Calculated properties

compound & symmetry & theory & result & observed \\
\hline
HfSiSe & P4/nmm, no. 129 & DFT-r2SCAN & cell volume per atom 18.0 A^3/atom & volume = 18.27 Å³/atom (diffraction) \\
Sn₃WTe₂S₂Se₄ & Pm, no. 6 & DFT-HSE06 & theoretical VBM–CBM gap 0.00 eV & - \\